Within HSE06, cation-codoped polar orthorhombic Hf0.5Zr0.5O2 containing La (6.25% of cation sites) and W (3.12% of cation sites) (no applied stress, one SQS realization with cell contents Zr15Hf14La2WO64) (remark: not checked against measurements) is found to have a unit-cell dimension a of 5.296 Å, a b-axis length of 5.088 Å and a c-axis lattice constant of 5.111 Å.
Within LDA, HfO2 (polar orthorhombic, No. 29) doped with Y on 3.12% of cation sites and H on 1.56% of anion sites (no applied stress, one SQS realization with cell contents Hf31YO63H) (remark: not checked against measurements) is found to have a unit-cell dimension a of 5.185 Å, a b-axis length of 4.985 Å and a c-axis lattice constant of 5.007 Å.
Within PBEsol, ZB ZnO containing 25% lithium and 25% indium (cation basis) (no applied stress, one SQS realization with cell contents Zn24Li12In12O48) (remark: not checked against measurements) is found to have a unit-cell dimension a of 4.619 Å.
Within r2SCAN, cation-codoped polar orthorhombic Hf0.5Zr0.5O2 containing Mg (6.25% of cation sites) and Nb (12.5% of cation sites) (no applied stress, one SQS realization with cell contents Hf13Zr13Nb4Mg2O64) (remark: not checked against measurements) is found to have a unit-cell dimension a of 5.258 Å, a b-axis length of 5.020 Å and a c-axis lattice constant of 5.060 Å.
ZB ZnO containing 16.7% lithium and 16.7% aluminum (cation basis) (no applied stress, one SQS realization with cell contents Zn32Li8Al8O48) was studied in LDA (remark: not checked against measurements), where its unit-cell dimension a equals 4.420 Å.
cubic rocksalt (B1) AlN with gallium and gadolinium substituting 12.5% and 12.5% of the cations, respectively (no applied stress, one SQS realization with cell contents Al36Ga6Gd6N48) was studied in LDA (remark: not checked against measurements), where its unit-cell dimension a equals 4.193 Å.
Within r2SCAN, GaN with dual cation substitution by Li (12.5%) and Si (25%) in the layered-hexagonal (h-BN-type) phase, layers held planar (no applied stress, one SQS realization with cell contents Ga30Si12Li6N48) (remark: not checked against measurements) is found to have a unit-cell dimension a of 3.291 Å and a c-axis lattice constant of 4.484 Å.
Within PBEsol, Mg-doped layered hexagonal ZnS (16.7% of cation sites, layers held flat) (no applied stress, one SQS realization with cell contents Zn40Mg8S48) (remark: not checked against measurements) is found to have a unit-cell dimension a of 4.001 Å and a c-axis lattice constant of 5.610 Å.
cation-codoped polar orthorhombic HfO2 containing Y (12.5% of cation sites) and Mo (6.25% of cation sites) (no applied stress, one SQS realization with cell contents Hf26Y4Mo2O64) was studied in r2SCAN (remark: not checked against measurements), where its unit-cell dimension a equals 5.297 Å, its b-axis length equals 5.068 Å and its c-axis lattice constant equals 5.092 Å.
Within r2SCAN+rVV10, perovskite SrTiO3 with 4 Na for Sr and 4 Nb for Ti in 8 formula units (one quasi-random cell, stress-free, space group P1, pseudocubic axes a ≤ b ≤ c) (remark: not checked against measurements) is found to have a length of lattice vector a of 3.867 Å, a cell length b of 3.905 Å, a c lattice parameter of 3.948 Å and a volume per formula unit of 59.62 Å³.
ZnO in the flat-layer P6_3/mmc-type hexagonal structure (planarity imposed), cation sites 4.17% occupied by Zr and 4.17% vacant for charge neutrality (no applied stress, one SQS realization with cell contents Zn44Zr2O48) was studied in r2SCAN+rVV10 (remark: not checked against measurements), where its unit-cell dimension a equals 3.425 Å and its c-axis lattice constant equals 4.455 Å.
zinc-blende Al0.67Sc0.33N co-doped with 8.33% Ti on the cation sublattice and 8.33% C on the anion sublattice (no applied stress, one SQS realization with cell contents Al28Sc16Ti4C4N44) was studied in PBEsol (remark: not checked against measurements), where its unit-cell dimension a equals 4.563 Å.
Within r2SCAN+rVV10, layered hexagonal (held flat) AlN with C on 4.17% of the anion sites and O on 4.17% of the anion sites (stress-free, Al48C2N44O2 cell) (remark: not checked against measurements) is found to have a unit-cell dimension a of 3.292 Å and a c-axis lattice constant of 4.157 Å.
Within r2SCAN+rVV10, a (111) superlattice of perovskite BaTiO3 and CaTiO3 (3 and 1 cation planes in turn, stress-free, space group P1, pseudocubic axes a ≤ b ≤ c) (remark: not checked against measurements) is found to have a length of lattice vector a of 3.930 Å, a cell length b of 3.937 Å, a c lattice parameter of 4.053 Å, a volume per formula unit of 62.71 Å³, an average inter-octahedral bond angle at the shared anions of 171.4 ° and a largest absolute difference between a cell angle and 90° of 0.2 °.
wurtzite Zn0.67Mg0.33O with 16.7% Sr on the cation sublattice (no applied stress, one SQS realization with cell contents Zn24Mg16Sr8O48) was studied in r2SCAN+rVV10 (remark: not checked against measurements), where its unit-cell dimension a equals 3.362 Å and its c-axis lattice constant equals 5.245 Å.
Within RPBE, Mo2C (Pbcn, no. 60) (Fe2N-type ζ phase, a shortest and b longest axis) is found to have a length of lattice vector a of 4.763 Å, a b-axis length of 6.086 Å and a c lattice constant of 5.245 Å. As measured, it has a = 4.733, b = 6.029, c = 5.205 Å (orthorhombic beta phase, 300 K, Pbcn setting, powder XRD, on the paper's own axes).
rock salt ZnO with S on 2.08% of the anion sites (stress-free, Zn48O47S cell) was studied in LDA (remark: not checked against measurements), where its unit-cell dimension a equals 4.231 Å.
Within PBEsol, RuSi (Pm-3m) (under a constant hydrostatic pressure of 4 GPa) is found to have a length of lattice vector a of 2.897 Å. In experiments on RuSi (α, CsCl type, Pm-3m) at ambient pressure, a = 2.9 Å.
Within r2SCAN+rVV10, cation-codoped polar orthorhombic Hf0.5Zr0.5O2 containing La (12.5% of cation sites) and Mo (6.25% of cation sites) (no applied stress, one SQS realization with cell contents Hf13Zr13La4Mo2O64) (remark: not checked against measurements) is found to have a unit-cell dimension a of 5.339 Å, a b-axis length of 5.125 Å and a c-axis lattice constant of 5.143 Å.
hexagonal AlN (layered, sheets fixed flat) with an average Y cation-site occupancy of 25% and the dopants in successively filled adjacent layers perpendicular to c (σ = 0, Al36Y12N48 supercell) was studied in r2SCAN+rVV10 (remark: not checked against measurements), where its unit-cell dimension a equals 3.587 Å and its c-axis lattice constant equals 4.266 Å.
Within PBEsol, a coherent, periodic (001) multilayer of perovskite-phase BaTiO3 and CaTiO3 (1 and 1 cation planes in turn, stress-free, space group Pmm2, pseudocubic axes a ≤ b) (remark: not checked against measurements; its symmetry isn't settled) is found to have a length of lattice vector a of 3.878 Å, a cell length b of 4.049 Å, a c lattice parameter of 3.874 Å, a volume per formula unit of 60.84 Å³ and an average inter-octahedral bond angle at the shared anions of 169.9 °.
Si/C co-substituted B1-Al0.67Sc0.33N (Si on 8.33% of cation sites, C on 8.33% of anion sites) (no applied stress, one SQS realization with cell contents Al28Sc16Si4C4N44) was studied in r2SCAN+rVV10 (remark: not checked against measurements), where its unit-cell dimension a equals 4.232 Å.
TiO2:In,F (rutile, 1 In_Ti + 1 F_O in 16 f.u.) (stress-free Cm structure, most stable atomic arrangement found, ideal rutile cell setting (a ≤ b)) was studied in PBEsol (remark: not checked against measurements), where its length of lattice vector a equals 4.619 Å, its cell length b equals 4.619 Å, its c lattice parameter equals 2.962 Å, its volume per formula unit equals 31.60 Å³ and its largest absolute difference between a cell angle and 90° equals 0.5 °.
cubic rocksalt (B1) ZnO with lithium and aluminum substituting 25% and 25% of the cations, respectively (no applied stress, one SQS realization with cell contents Zn24Li12Al12O48) was studied in r2SCAN+rVV10 (remark: not checked against measurements), where its unit-cell dimension a equals 4.143 Å.
ZB Al0.67Sc0.33N containing 2.08% zinc and 2.08% titanium (cation basis) (no applied stress, one SQS realization with cell contents Al30Sc16TiZnN48) was studied in r2SCAN (remark: not checked against measurements), where its unit-cell dimension a equals 4.546 Å.
ZB AlN containing 16.7% indium and 16.7% lanthanum (cation basis) (no applied stress, one SQS realization with cell contents Al32In8La8N48) was studied in LDA (remark: not checked against measurements), where its unit-cell dimension a equals 4.619 Å.
wurtzite Al0.67Sc0.33N alloyed with Ca and Hf at 4.17% and 4.17% of the cation sites, respectively (no applied stress, one SQS realization with cell contents Al28Sc16Hf2Ca2N48) was studied in LDA (remark: not checked against measurements), where its unit-cell dimension a equals 3.299 Å and its c-axis lattice constant equals 4.921 Å.
Within LDA, rock salt AlN with Mg on 16.7% of the cation sites and Ge on 16.7% of the cation sites (stress-free, one quasi-random Al32Mg8Ge8N48 cell) (remark: not checked against measurements) is found to have a unit-cell dimension a of 4.073 Å.
Within PBEsol, AlN with dual cation substitution by Ca (16.7%) and Hf (16.7%) in the layered-hexagonal (h-BN-type) phase, layers held planar (film constrained in plane to the (0001) net of the wurtzite phase, equibiaxial strain +1%, alloy modeled by one Al32Ca8Hf8N48 SQS) (remark: not checked against measurements) is found to have a unit-cell dimension a of 3.336 Å and a c-axis lattice constant of 4.564 Å.
Within LDA, HfO2 (polar orthorhombic, No. 29) doped with Y on 6.25% of cation sites and H on 3.12% of anion sites (no applied stress, one SQS realization with cell contents Hf30Y2O62H2) (remark: not checked against measurements) is found to have a unit-cell dimension a of 5.189 Å, a b-axis length of 4.991 Å and a c-axis lattice constant of 5.018 Å.